Q: What does PBEsol give for GaGeSbTe4 in I-4m2, No. 119?
A: The near-Fermi-level density of states (DOS, window half-width ≈ 0.2 eV) is 0.490 states/eV per atom.

Q: What does SevenNet-l3i5 (machine-learned potential) give for Cr2FeRuN in P4/mmm, No. 123?
A: The frequency of the lowest Γ-point optical mode (negative values denote imaginary frequencies) is -167.5 cm-1.

Q: What does PBEsol give for YScGa2O6 in P-3m1, No. 164?
A: The atomic volume is 12 Å3/atom.

Measurements on Rh (Fm-3m) at ambient pressure find a volume of 13.75 Å³/atom (diffraction).
Task: estimate the CHGNet 0.3.0 (machine-learned potential) result for Rh in Fm-3m, No. 225 (under 2.5 GPa).
Answer: atomic volume 14 Å3/atom

Q: What does PBE give for ScV5Ge5 in C2/m?
A: The a-axis length is 18.30 Å, the unit-cell parameter b is 5.075 Å, the lattice parameter c is 7.763 Å and the lattice angle β of the conventional cell is 115.0 deg.

Task: estimate the PBE result for Sc3InN4 in P-43m, No. 215 ((111) in-plane biaxial strain of +0.5%).
Answer: calculated lowest direct bandgap 2.136 eV

Q: What does r2SCAN+rVV10 give for Sc2AlN3 in Immm (-1.5% biaxial strain in the (001) plane)?
A: The effective mass of electrons is 0.33 m₀.

In experiments on Fe (Fm-3m), a = 3.59 Å (fcc, metastable fcc phase). In experiments on Fe (Im-3m), the density is 7.8 g/cm³ (99.98% pure).
Q: What does PBEsol give for Fe in Fm-3m, No. 225?
A: The density is 9.220 g/cc, the nearest-neighbor distance averaged over all atoms is 2.423 Å, the a-axis length is 3.427 Å and the ⟨d⟩ from the Fe site to its 12 NNs is 2.423 Å.

Task: estimate the PBE+D3 result for LiIn2 in P-3m1 (remark: doubtful: the k-mesh, or the interpolation on it, may be too coarse).
Answer: near-Fermi-level density of states (DOS, window half-width ≈ 0.2 eV) 0.304 states/eV per atom and mean Fermi velocity ⟨vF⟩ 9.415 10⁵ m/s

Q: What does PBEsol give for In2Ga3AlN6 in P3m1, No. 156?
A: The effective mass of electrons is 0.25 m₀.

Task: estimate the PBE result for PrCoB4 in Pbam, No. 55.
Answer: a-axis length 6.027 Å, unit-cell parameter b 11.69 Å and lattice parameter c 3.514 Å

Task: estimate the PBE result for LaBiLu2O6 in Pm, No. 6.
Answer: density 8.916 g/cc, nearest-neighbor distance averaged over all atoms 2.274 Å, a-axis length 5.996 Å, unit-cell parameter b 3.810 Å, lattice parameter c 6.474 Å and lattice angle β of the conventional cell 91.59 deg